DFT results

At the DFT-HSE06 level, Li₄Zn₃BeN₄ (P-43m) shows a V/N of 8.8 Å³ per atom.
According to DFT-r2SCAN, BaHCl (P4/nmm) has an electronic part of the relative permittivity at the r²SCAN level of 3.47.
According to DFT-r2SCAN, 2H-MoSe2 (P63/mmc) has a net magnetization of 0.00 Bohr magnetons per atom.
According to DFT-PBE, BaLaTl₂ (Fm-3m) has a ρ_calc of 8.01 g/cm³, a decomposition energy (negative if stable) of 73 meV atom⁻¹, a cohesive energy of 2.88 eV atom⁻¹ and a DOS(EF) of 1.29 per eV per atom.
According to DFT-r2SCAN, K₂Nb₂Si₃O₁₂ (P-6) has a V/N of 16.0 Å³ per atom.
According to derived from G₀W₀@r2SCAN (with r2SCAN's spin-orbit coupling added), K4CdP2 (R-3m) has a calculated G0W0+SOC band-gap mismatch relative to a target of 2.3 eV of 0.33 eV.
At the DFT-r2SCAN level, LiTiON (Pmmn) shows a ρ_calc of 3.17 g/cm³, a decomposition energy (negative if stable) of -14 meV atom⁻¹ and a cohesive energy of 5.72 eV atom⁻¹.
According to HSE06+D3, NH4IBr2 (P-42m) has a V/N of 19.9 Å³ per atom.
According to PBEsol, quasi-harmonic to first order, Zr₃IrTe₃ (P6₃/m) has an αL (directional mean, 300 K, PBEsol) of 5.8 10⁻⁶/K, a PBEsol mean coefficient of linear thermal expansion (CLTE) between 300 and 1000 K of 5.9 10⁻⁶/K, a mode-averaged Grüneisen parameter at 300 K calculated with the PBEsol functional of 0.48 and an αV BT (300 K, PBEsol) of 0.69 MPa/K.
At the DFT-r2SCAN level, Sn₂SCl₂ (Pnma) shows a ρ_calc of 3.97 g/cm³, a decomposition energy (negative if stable) of 22 meV atom⁻¹ and a cohesive energy of 3.27 eV atom⁻¹.
At the DFT-r2SCAN level, Sc₄H₇ (P-43m) shows a V/N of 9.8 Å³ per atom.
According to PBEsol, averaged at 300 K, Pb₂MoO₅ (dilead molybdate) (C2/m) has an average effective mass of holes of 2.27 m0.
At the r2SCAN+U level, ilmenite-type manganese metastannate (R-3) shows a site magnetic moment (max.) of 4.21 μ_B, a magnetisation μ0M of 0.00 T and an energy of the lowest non-ferromagnetic order relative to the ferromagnetic state of -13 meV per magnetic atom.
According to r2SCAN+D4, Ti(SCN)₂Cl₂ (P2₁/c) has an ε(0) of 14.2.
At the DFT-HSE06 level, DyB₃O₆ (dysprosium metaborate) (C2) (remark: 4f levels left out) shows a calculated minimum direct band gap of 6.88 eV.
At the DFT-r2SCAN level, antiperovskite Ca₃TlN shows an electrical resistivity due to phonon scattering at 300 K in the direction of highest conductivity, calculated with r²SCAN of 33.14 uOhm cm, a maximum-to-minimum directional resistivity ratio from the r²SCAN functional of 1, a ρph(77 K) from Ziman's formula with r2SCAN of 6.55 uOhm cm, a temperature coefficient of the phonon-limited resistivity at 300 K in r2SCAN of 0.35 % per K, an electron transport lifetime τtr at 300 K (Drude model, r2SCAN) of 10.3 fs and an intraband plasma energy at the r2SCAN level of 3.78 eV.
According to a calculation of effective masses (r2SCAN on HSE06's structure, without spin-orbit coupling), Ra₂PbO₄ (I4/mmm) has an average effective mass of holes of 1.65 m0, an electron density-of-states effective mass of 0.39 m0, an electron effective mass in the lightest direction of 0.34 m0, an effective electron mass mn* in the direction of largest mass of 0.45 m0, a CB to CB+1 separation ΔE at the CBM k-point of 3.10 eV and a hole density-of-states effective mass of 4.69 m0.
At the r2SCAN+rVV10 level, Sr(IO3)2 (P-3) shows a V/N of 15.9 Å³ per atom. In the lab, Sr(IO3)2 (P-1) shows a volume of 16.06 Å³/atom (296 K, diffraction).
According to r2SCAN+rVV10, cubic tin telluride has a localised surface plasmon Q factor (−ε1/ε2) for 532 nm light of 0.58, a reflectance (532 nm) of 68 % and a light transmittance τv of a layer of thickness 10 nm under daylight illumination of 12 %.
According to DFT-r2SCAN, IrCuBe₂ (Fm-3m) has a net magnetization of 0.00 Bohr magnetons per atom.
At the DFT-r2SCAN level, Y₂RhIn (P4/mmm) shows a calculated band gap Eg of 0.00 eV.
According to DFT-r2SCAN, CdICl (Pna2₁) has a ρ_calc of 4.00 g/cm³, a decomposition energy (negative if stable) of 59 meV atom⁻¹ and a cohesive energy of 2.20 eV atom⁻¹.
At the DFT-r2SCAN level, AgBr (P4/nmm) shows a largest principal effective mass of holes of 1.25 m0, an energy separation between the highest and second-highest valence bands at the VBM k-point of 0.00 eV, a smallest vertical gap to the next band up among states near the conduction band edge of 3.98 eV, a closest approach in energy of the top valence band to the next lower band around the VBM of 0.00 eV and an electron effective mass averaged in the layer plane from r2SCAN of 0.26 m0. In experiments on AgBr (Fm-3m), the hole mass is 0.79 m_e (single crystal, polaron mass; one of two values from band anisotropy, cyclotron resonance).
According to DFT-r2SCAN, CaGaAl (Pnma) has a ρ_calc of 3.53 g/cm³, a decomposition energy (negative if stable) of 0 meV atom⁻¹, a cohesive energy of 3.32 eV atom⁻¹ and a DOS(EF) of 0.25 per eV per atom.